Simulation summary

monoclinic Ca2TaNbO7 (No. 8) by LDA (remark: doubtful: it includes the strain energy of another functional's geometry) -> energy of formation -3.3 eV per atom
monoclinic Ba2Sr4Se3Te3 (No. 12) by PET-OMat-S (machine-learned potential) -> energy of formation -1.9 eV per atom
CoGa2Se4 (I-42m) by rev-vdW-DF2+U+SOC -> largest spin moment on one atom 2.519 μB, largest orbital moment on one atom, in size 0.171 μB
trigonal Ga2B4As3N3 (No. 156) by HSE06 (remark: doubtful: it includes the strain energy of another functional's geometry) -> energy of formation -0.1 eV per atom
tetragonal Ga2TeS2 (No. 109) by r2SCAN+D3(BJ) -> calculated band gap 2.5 eV
cubic La4O (No. 221) by PBEsol (remark: without LO-TO splitting) -> top optical phonon 286 cm⁻¹
rhombohedral ordered Mg0.6Zn0.4Se (No. 166) by HSE06 -> calculated band gap 1.4 eV
tetragonal La2ZnGa (No. 123) by PBEsol (remark: without LO-TO splitting) -> top optical phonon 122 cm⁻¹
NaAg2AlF6 (R-3) by MS-B86bl (remark: doubtful) -> hole mass (harmonic mean over directions) 5.816 m_e
monoclinic Rb2NaInBr4 (No. 10) by PBEsol -> volume 35 Å³ per atom
WC-type hafnium monosulfide (No. 187) by r2SCAN+rVV10 -> density of states within about 0.2 eV of the Fermi level 0.064 states/eV per atom
rhombohedral Cd3HgS2Se2 (No. 160), strained +1.12% in shear between [0001] and [11-20] by r2SCAN -> calculated smallest direct gap 0.501 eV
rhombohedral MgCd2Hg2Te5 (No. 160) by PET-OMat-S (machine-learned potential) -> energy of formation -0.4 eV per atom
tetragonal Sr2PbSnO (No. 123) by HSE06 -> energy of formation -1.2 eV per atom
Cr2S3Se (P3m1), at 2 GPa by r2SCAN+D3(BJ) (remark: without LO-TO splitting) -> top optical phonon 519 cm⁻¹
orthorhombic Cr3Ru (No. 71) by SevenNet-l3i5 (machine-learned potential) -> energy of formation 0.0 eV per atom
tetragonal RbNaCdSnS4 (No. 82) by r2SCAN -> energy of formation -1.0 eV per atom
CdSiBi2 (I-42d) by OFR2 -> volume 33 Å³ per atom
trigonal Mg4SSeTe2 (No. 156) by PET-OMAD-S (machine-learned potential) -> lowest optical phonon at the zone centre (negative if imaginary) 28.76 cm⁻¹
trigonal TiTa2Si2C5 (No. 156) by HSEsol -> elastic constant C33 418.5 GPa, elastic constant C44 61.35 GPa, Poisson's ratio (Hill average) 0.310, longitudinal speed of sound in a polycrystal 6.940 km/s, transverse speed of sound in a polycrystal 3.642 km/s, elastic Debye temperature 528.2 K
Sr3PdAl3Ge2 (P-62m) by PBEsol -> resistivity at 300 K 57 μΩ cm
orthorhombic VCo5 (No. 65) by r2SCAN (remark: doubtful; without LO-TO splitting) -> top optical phonon 260 cm⁻¹
tetragonal V3Mn (No. 123) by HSE06 -> lowest optical phonon at the zone centre (negative if imaginary) 201.1 cm⁻¹
tetragonal SnSSe (No. 109), uniaxial strain ε = +1% along [110] by HSE06 -> calculated band gap 1.4 eV [experiment: SnSSe (alloy, P-3m1): band gap 1.59 eV (nanostructure, diffuse reflectance)]
orthorhombic MgScCu2Ag2 (No. 44) by r2SCAN -> mean distance from Ag to its 6 nearest neighbours 2.636 Å
Ti4C3N (P4/mmm) by PET-MAD-S 1.6 (machine-learned potential) -> energy of formation -1.3 eV per atom
MnGa (P213), at 15 GPa by HSE06 -> lowest optical phonon at the zone centre (negative if imaginary) 29.79 cm⁻¹
trigonal Nb2SnS3Se3 (No. 156) by optB88-vdW -> density of states within about 0.2 eV of the Fermi level 0.500 states/eV per atom
Ca2HfZrSbP3 (Pm), -1% biaxial strain in the (001) plane by TASK -> density of states within about 0.2 eV of the Fermi level 0.102 states/eV per atom
monoclinic SrCu2Ga (No. 12) by r2SCAN -> highest zone-centre vibration of the computed cell 228.8 cm⁻¹
triclinic ZnAl2SeTe3 (No. 1), uniaxial strain ε = -2.25% along [001] by r2SCAN -> calculated band gap 2.1 eV
orthorhombic SrO4Br2 (No. 68), in the SrO4Cl2 lattice by rVV10 (remark: without LO-TO splitting) -> top optical phonon 700 cm⁻¹